Formula & Symmetry & Case & Method & Remark & Result & measured \\
\hline
W3Cl2F14 & P-1 & - & r2SCAN & - & optical dielectric constant calculated with r2SCAN 2.55 & - \\
CsNO$_3$ & Pnma, no. 62 & - & r2SCAN+rVV10 & - & formation energy from the elements -1.14 eV per atom & CsNO3 (P31): formation enthalpy -506 kJ/mol (298 K) \\
Sc2Te3 & Fddd & - & r2SCAN & - & volume per atom 30.4 Å³ per atom & volume 29.41 Å³/atom (298 K, diffraction) \\
Ta$_2$Nb$_3$O$_{12}$ & Pbcn, no. 60 & - & r2SCAN & the magnetic order is undecided & site magnetic moment (max.) 0.08 μB; J$_s$ 0.03 T; magnitude of the spin polarisation P at the Fermi energy 47 %; energy change from FM to the most stable non-FM ordering 1 meV per magnetic atom & - \\
TiW & Pm-3m & - & r2SCAN & - & magnetic moment 0.00 μB/atom & - \\
Mn$_3$Nb$_8$O$_{16}$ & Cm, no. 8 & - & r2SCAN & - & formation energy from the elements -2.48 eV per atom & - \\
Ba2Cu3Si & P6/mmm & - & r2SCAN & - & K$_0$ 47 GPa & - \\
Al$_2$Te$_2$O$_9$ & R$\bar{3}$c, no. 167 & - & DD-RSH-CAM with spin-orbit coupling & - & calculated DD-RSH-CAM E$_g$(min. direct) − E$_g$(fundamental) 0.00 eV & - \\
Cu$_5$S$_3$ & R$\bar{3}$m, no. 166 & NSP calculation & r2SCAN & - & mass density 5.20 g/cc; cohesive energy E$_c$ 3.75 eV per atom; Fermi-level density of states 0.283 per eV per atom & - \\
Ge2SiO6 & Pnma & (100) surface, against: GaAs & HSE06, as a correction to r2SCAN+rVV10 & about 0.5 eV less on a face of like energy & HSE06 depth of the valence band maximum below the vacuum level 9.79 eV; electron affinity χ calculated with HSE06 4.36 eV & - \\
GdIn$_{11}$Ge$_6$Te$_{36}$ & P1, no. 1 & - & r2SCAN+rVV10 & - & mass density 5.30 g/cc; energy relative to the most stable decomposition products 136 meV per atom; cohesive energy E$_c$ 2.93 eV per atom & - \\
TlSrPb$_2$SnV$_3$O$_{12}$ & P$\bar{1}$, no. 2 & - & r2SCAN & - & formation energy from the elements -2.25 eV per atom & - \\
Mo$_2$GaB$_2$ & Pmmn, no. 59 & - & r2SCAN, quasi-harmonic to first order & - & direction-averaged linear expansion coefficient α$_L$(300 K) computed with the r2SCAN functional 7.3 ×10⁻⁶ K⁻¹; average linear thermal expansion coefficient from 300 to 1000 K calculated with r2SCAN 8.4 ×10⁻⁶ K⁻¹; r2SCAN Grüneisen parameter γ at 300 K 1.84; isochoric temperature derivative of pressure at 300 K from r2SCAN 5.39 MPa/K; axial thermal expansivity along a at T = 300 K from r²SCAN 3.1 ×10⁻⁶ K⁻¹; r2SCAN lattice thermal expansion coefficient (1/b)(db/dT) at 300 K 8.0 ×10⁻⁶ K⁻¹ & - \\
AgSc$_{15}$O$_{15}$(SeO$_3$)$_7$(SeO$_4$) & P1, no. 1 & - & r2SCAN & - & K$_0$ 82 GPa & - \\
NaSiB$_6$ & Cmce, no. 64 & - & r2SCAN+rVV10 & - & volume per atom 9.3 Å³ per atom & - \\
Co$_2$NbAl & P6$_3$/mmc, no. 194 & - & r2SCAN & - & formation energy from the elements -0.30 eV per atom & - \\
Mo$_2$RuB$_2$ & P4/mbm, no. 127 & - & LDA & - & K$_0$ 344 GPa & - \\
LuHf$_2$ON$_3$ & Cmcm, no. 63 & (130)-oriented surface & r2SCAN & - & E$_{surf}$ 1.68 J m-2 & - \\
Y4N2Te3 & P21/c & - & r2SCAN & - & formation energy from the elements -1.82 eV per atom & - \\
Sc$_7$RhO$_{12}$ & C2/c, no. 15 & (101)-oriented surface & r2SCAN & - & E$_{surf}$ 1.50 J m-2 & - \\
ZnMnO$_2$ & Pna2$_1$, no. 33 & - & r2SCAN & - & volume per atom 12.4 Å³ per atom & - \\
Ta2O5 & Fm-3m & - & HSE06 & - & calculated direct band gap 4.76 eV; bandgap calculated with spin–orbit coupling (SOC) 4.70 eV; mass density 6.54 g/cc; energy relative to the most stable decomposition products 18 meV per atom & Ta2O5 (Amm2): band gap 4.0 eV (powder, diffuse reflectance); Ta2O5 (orthorhombic): density 8.02 g/cm³ (theoretical density); Ta2O5 (phase not stated): band gap 4.0 eV (n-type) \\
TaMoN$_2$ & C2/m, no. 12 & - & r2SCAN & - & formation energy from the elements -0.87 eV per atom & - \\
ZrTaVCo$_3$Sn$_2$Bi & Cm, no. 8 & - & r2SCAN & - & mass density 9.86 g/cc; energy relative to the most stable decomposition products 63 meV per atom; cohesive energy E$_c$ 4.80 eV per atom & - \\
Zn$_8$Be$_8$Ge$_{15}$RuN$_{32}$ & P$\bar{4}$, no. 81 & - & B3LYP & - & formation energy from the elements -0.33 eV per atom & - \\
SrNi$_7$Si$_3$ & P4/nmm, no. 129 & - & r2SCAN & - & formation energy from the elements -0.41 eV per atom & - \\
NiTe & R3m, no. 160 & (11$\bar{2}$0)-oriented surface, NSP calculation & r2SCAN & - & E$_{surf}$ 0.51 J m-2 & - \\
PtAg$_2$ & Immm, no. 71 & (031)-oriented surface, slab: large & r2SCAN & - & r2SCAN-calculated oxygen adsorption energy ΔE_O 1.28 eV; r²SCAN adsorption energy of OH 0.60 eV; r²SCAN adsorption energy difference ΔE_O − ΔE_OH 0.67 eV & - \\
YB3O6 & P-1 & - & r2SCAN+rVV10 & - & volume per atom 10.1 Å³ per atom & - \\
MgTiVO$_4$ & P4$_1$22, no. 91 & (001)-oriented surface & r2SCAN & on (001), with the saddle 0.10 eV below the gas & activation barrier E$_a$ for dissociative adsorption of NH$_3$(g) calculated with the r2SCAN functional 0.00 eV & - \\
rocksalt SnSe & - & - & r2SCAN+rVV10 & - & volume per atom 26.8 Å³ per atom & volume 27.27 Å³/atom (diffraction) \\
Bi8Ge6O23(O2) & P1 & - & HSE06 & - & formation energy from the elements -1.39 eV per atom & - \\